Simulation summary

Q: What does PBE give for Ba2 O6 Sn1 Ti1 (P4/mmm)?
A: The volume is 14 Å³/atom.

Task: estimate the LDA result for Si5 Sn1 (P21/m) (+2% biaxial strain in the (001) plane).
Answer: energy relative to the unstrained cell 9.384 meV/atom and mean in-plane stress, positive in tension 3.420 GPa

Task: estimate the PET-OMat-S (machine-learned potential) result for Nb1 Te6 Zr2 (C2/m).
Answer: shear modulus (Hill average) 10.76 GPa, Young's modulus (Hill average) 25.63 GPa, Poisson's ratio (Hill average) 0.191, longitudinal speed of sound in a polycrystal 2.126 km/s, transverse speed of sound in a polycrystal 1.314 km/s and elastic Debye temperature 137.6 K

Q: What does HSE06 give for rock-salt LaAs (Fm-3m)?
A: The theoretical band gap is 0.0 eV.

Task: estimate the TPSS result for ordered Fe2As0.5P0.5 (P4mm).
Answer: density of states within about 0.4 eV of the Fermi level 0.935 states/eV per atom and largest spin moment on one atom 2.068 μB

Task: estimate the r2SCAN+D3(BJ) result for CdZn2Te3 (P3m1).
Answer: elastic constant C33 91.43 GPa, elastic constant C44 17.72 GPa, Poisson's ratio (Hill average) 0.312, longitudinal speed of sound in a polycrystal 3.616 km/s, transverse speed of sound in a polycrystal 1.889 km/s and elastic Debye temperature 202.7 K

Task: estimate the Stillinger-Weber (force field) result for ordered CdS0.5Se0.5 (P3m1) (+3% biaxial strain in the (11-20) plane) (remark: without LO-TO splitting).
Answer: highest zone-center phonon 352 cm-1

Task: estimate the SCAN result for W2ZnAl (P4/mmm).
Answer: density of states within about 0.2 eV of the Fermi level 0.613 states/eV per atom and mean Fermi velocity 5.611 10⁵ m/s

Q: What does PW91 give for Cu1 Mg1 Se2 (P3m1) (+3% shear strain between [11-20] and [0001])?
A: The theoretical band gap is 0.0 eV.

Task: estimate the PBE result for Cd2 S3 Zn1 (Imm2) (at 6 GPa) (remark: without LO-TO splitting).
Answer: highest zone-center phonon 342 cm-1

Q: What does SevenNet-0 (machine-learned potential) give for Ge1 O8 Si2 Zr1 (Pm)?
A: The shear modulus (Hill average) is 122.3 GPa and the Young's modulus (Hill average) is 313.2 GPa.

Task: estimate the PBE result for ordered OsGe0.25Si0.75 (R3) (+1.5% biaxial strain in the (11-20) plane) (remark: doubtful).
Answer: hole mass (harmonic mean over directions) 0.883 m_e

Q: What does MACE-MPA-0+D3(BJ) (machine-learned potential) give for Mo2 S7 Se1 W2 (Cm)?
A: The lowest optical phonon at the zone centre (negative if imaginary) is 26.52 cm⁻¹.

Q: What does PBEsol give for Al1 As5 In5 P1 (Pm)?
A: The formation energy is -0.2 eV/atom.

Task: estimate the SevenNet-l3i5 (machine-learned potential) result for Sc2O3 (R-3c) (at 2 GPa).
Answer: volume 12 Å³/atom
When Sc2O3 (Ia-3) at ambient pressure is measured, the volume is 11.89 Å³/atom (296 K, diffraction).

Q: What does r2SCAN+rVV10 give for Al5 In1 (C2/m) (+4.5% uniaxial strain along [001])?
A: The theoretical band gap is 0.0 eV.

Task: estimate the LDA result for Pb2ZrHfO6 (Pm).
Answer: theoretical smallest direct gap 2.780 eV

Task: estimate the MACE-MPA-0 (machine-learned potential) result for calcite-type VBO3 (R-3c) (+0.5% biaxial strain in the (0001) plane).
Answer: energy relative to the unstrained cell 0.610 meV/atom and mean in-plane stress, positive in tension 2.082 GPa

Q: What does GW (G0W0@PBE) give for HfGeO4 (P-4m2)?
A: The theoretical band gap is 2.0 eV.

Q: What does PBEsol give for ordered SnS0.5Se0.5 (P4/mmm) (on the lattice of Cd2SSe) (remark: without LO-TO splitting)?
A: The highest zone-center phonon is 196 cm-1.

Q: What does TPSS give for C2 Mo1 Si1 (P-4m2) (+1% biaxial strain in the (001) plane)?
A: The density of states within about 0.2 eV of the Fermi level is 0.667 states/eV per atom and the mean Fermi velocity is 3.927 10⁵ m/s.

Q: What does PBE give for As5 K3 O9 (P31m)?
A: The formation energy is -1.4 eV/atom.

Q: What does rigid-ion Morse (force field) give for ordered Ge0.25Si0.75O2 (P321) (P321 order with 12% unlike pairs)?
A: The energy relative to the P3 order is 1.384 meV/atom.

Q: What does PBEsol give for antiperovskite ZnCo3C (spins alternating (111) planes)?
A: The largest spin moment on one atom is 0.000 μB and the energy relative to the ferromagnetic start is 10.14 meV per Co atom.

Q: What does rev-vdW-DF2 give for Sn2GeSi7 (R3m) (-3% biaxial strain in the (0001) plane)?
A: The volume is 23 Å³/atom.

Task: estimate the PBE result for BaSrNb2O6 (P4/mmm) (on the lattice of BaSrRu2O6) (remark: doubtful).
Answer: density of states within about 0.2 eV of the Fermi level 0.242 states/eV per atom

Task: estimate the MACE-MPA-0 (machine-learned potential) result for SnGe (F-43m).
Answer: shear modulus (Hill average) 19.15 GPa, Young's modulus (Hill average) 51.19 GPa, elastic constant C11 69.76 GPa, elastic constant C12 43.33 GPa and elastic constant C44 24.56 GPa

Task: estimate the PBE result for Co3Ni2Si10 (C2/m).
Answer: density of states within about 0.4 eV of the Fermi level 0.222 states/eV per atom

Q: What does HSE06@PBE give for Ga1 In3 Se2 Te2 (P3m1) (+2% uniaxial strain along [1-100])?
A: The theoretical band gap is 0.7 eV.

Task: estimate the SevenNet-0+D3(BJ) (machine-learned potential) result for Bi2 Sb2 Se3 Te3 (Cm).
Answer: formation energy -0.3 eV/atom

Q: What does PBE give for Co1 Fe6 (C2/m) (+1.6% biaxial strain in the (001) plane)?
A: The volume is 12 Å³/atom.

Task: estimate the LDA result for a two-dimensional (2D) nanosheet of gallium telluride (+2.4% biaxial strain in its plane).
Answer: electron affinity 4.1 eV